Computed values

| formula | space group | functional | remark | result | experimental value |
|---|---|---|---|---|---|
| trigonal GaInSb$_{2}$ | P3m1, trigonal | LDA | doubtful | Voigt–Reuss–Hill shear modulus 25.87 GPa; aggregate Young's modulus Y (VRH) 66.14 GPa; elastic tensor component C$_{11}$ 85.31 GPa; elastic tensor component C$_{12}$ 34.18 GPa; elastic tensor component C$_{13}$ 25.87 GPa; elastic tensor component C$_{33}$ 105.4 GPa | - |
| cubic H$_{3}$MnNa | Pm$\bar{3}$m, cubic | GGA-PBEsol | not the ground state | Voigt–Reuss–Hill shear modulus 34.74 GPa; aggregate Young's modulus Y (VRH) 84.83 GPa; ω$_{max}$(Γ) of the simulation cell 1484 cm-1; largest on-site spin moment 3.767 μ_B; Hill-averaged Poisson ratio 0.221; longitudinal acoustic velocity (polycrystalline average) 6.029 km/s | - |
| ZnTe | R3m | GGA-PBEsol | - | Voigt–Reuss–Hill shear modulus 24.43 GPa; aggregate Young's modulus Y (VRH) 63.18 GPa; energy difference ΔE with respect to the wurtzite phase -4.70 meV per atom; Hill-averaged Poisson ratio 0.293; longitudinal acoustic velocity (polycrystalline average) 3.816 km/s; v$_{t}$ (polycrystal) 2.064 km/s | ZnTe (F-43m): shear modulus 23.5 GPa, Young's modulus 61.1 GPa, Poisson's ratio 0.3 (isotropic average of measured elastic constants), longitudinal speed of sound 3.8 km/s (298 K) |
| trigonal Ga$_{3}$InS$_{2}$Se$_{2}$ | P3m1, trigonal | MACE-MPA-0+D3(BJ) (machine-learned potential) | - | Voigt–Reuss–Hill shear modulus 22.68 GPa; aggregate Young's modulus Y (VRH) 56.26 GPa; elastic tensor component C$_{11}$ 85.45 GPa; elastic tensor component C$_{12}$ 26.33 GPa; elastic tensor component C$_{13}$ 10.51 GPa; elastic tensor component C$_{33}$ 65.91 GPa | - |
| RbCuScN2 | P-4m2 | PET-OMat-S (machine-learned potential) | - | Voigt–Reuss–Hill shear modulus 12.60 GPa; aggregate Young's modulus Y (VRH) 34.99 GPa; elastic tensor component C$_{11}$ 101.8 GPa; elastic tensor component C$_{12}$ 72.60 GPa; elastic tensor component C$_{13}$ 18.76 GPa; elastic tensor component C$_{33}$ 74.92 GPa | - |
| Al2AsSb | P-4m2 | PET-OMat-S (machine-learned potential) | - | Voigt–Reuss–Hill shear modulus 32.69 GPa; aggregate Young's modulus Y (VRH) 82.32 GPa; elastic tensor component C$_{11}$ 107.3 GPa; elastic tensor component C$_{12}$ 22.56 GPa; elastic tensor component C$_{13}$ 41.98 GPa; elastic tensor component C$_{33}$ 84.57 GPa | - |
| trigonal Cd$_{2}$MgO$_{4}$Zn | P3m1, trigonal | MACE-MPA-0 (machine-learned potential) | - | Voigt–Reuss–Hill shear modulus 28.46 GPa; aggregate Young's modulus Y (VRH) 77.90 GPa; elastic tensor component C$_{11}$ 133.1 GPa; elastic tensor component C$_{12}$ 73.77 GPa; elastic tensor component C$_{13}$ 76.28 GPa; elastic tensor component C$_{33}$ 180.0 GPa | - |
| HfNiSn half-Heusler | - | PET-OMat-S (machine-learned potential) | - | Voigt–Reuss–Hill shear modulus 77.99 GPa; aggregate Young's modulus Y (VRH) 195.6 GPa; elastic tensor component C$_{11}$ 252.3 GPa; elastic tensor component C$_{12}$ 72.36 GPa; elastic tensor component C$_{44}$ 70.87 GPa; Hill-averaged Poisson ratio 0.254 | shear modulus 65.9 GPa (half-Heusler, isotropic polycrystal, printed as c44, RUS), Young's modulus 161.1 GPa (half-Heusler, polycrystal, RUS), Poisson's ratio 0.223 (half-Heusler, polycrystal, RUS) |